{"compound": "trigonal CdZnSeTe", "space_group": "P3m1", "method": "Stillinger-Weber (force field)", "cell volume per atom [A^3/atom]": 28}
{"compound": "tetragonal CoPt₂Ni₃Si₆", "space_group": "P4mm", "method": "SevenNet-l3i5 (machine-learned potential)", "cell volume per atom [A^3/atom]": 13}
{"compound": "trigonal HgCdSTe", "space_group": "P3m1", "method": "PBE+D4", "cell volume per atom [A^3/atom]": 30}
{"compound": "thortveitite-type In₂Si₂O₇", "measured": "volume 11.89 Å³/atom (300 K, diffraction)", "method": "PBE+D3", "cell volume per atom [A^3/atom]": 12}
{"compound": "cubic Ti₃AlGe", "space_group": "Pm3̄m", "method": "PET-MAD-S 1.6 (machine-learned potential)", "cell volume per atom [A^3/atom]": 20}
{"compound": "orthorhombic TaNb₃Bi₄", "space_group": "Pmm2", "method": "PET-MAD-S 1.6+D3(BJ) (machine-learned potential)", "cell volume per atom [A^3/atom]": 23}
{"compound": "monoclinic TaNbSe₅", "space_group": "Cm", "system": "+3% [001] uniaxial strain", "method": "PBE", "cell volume per atom [A^3/atom]": 33}
{"compound": "cubic CaMgPt₆O₈", "space_group": "Pm3̄", "system": "(110) in-plane biaxial strain of +1%", "method": "PBE", "cell volume per atom [A^3/atom]": 12}
{"compound": "trigonal SrMg₂FeH₈", "space_group": "P3̄m1", "method": "PBE", "cell volume per atom [A^3/atom]": 10}
{"compound": "rock-salt CaSe", "method": "PBE", "cell volume per atom [A^3/atom]": 27}
{"compound": "Cs2BrI", "space_group": "P4/mmm", "method": "PET-MAD-S 1.6+D3(BJ) (machine-learned potential)", "cell volume per atom [A^3/atom]": 43}
{"compound": "orthorhombic CdZn₃O₄", "space_group": "Amm2", "method": "WC", "cell volume per atom [A^3/atom]": 13}
{"compound": "cubic PtAu₄", "space_group": "Im3̄m", "method": "SevenNet-0 (machine-learned potential)", "cell volume per atom [A^3/atom]": 23}
{"compound": "rhombohedral BiTiO₃", "space_group": "R3m", "method": "PET-OMat-S (machine-learned potential)", "cell volume per atom [A^3/atom]": 13}
{"compound": "monoclinic MgCdZn₂O₄", "space_group": "Pm", "method": "r2SCAN", "cell volume per atom [A^3/atom]": 13}
{"compound": "cubic SrTiO₃", "system": "-1.2% [111] uniaxial strain", "measured": "unstrained SrTiO3 (Pm-3m): volume 11.85 Å³/atom (diffraction)", "method": "LDA", "cell volume per atom [A^3/atom]": 11}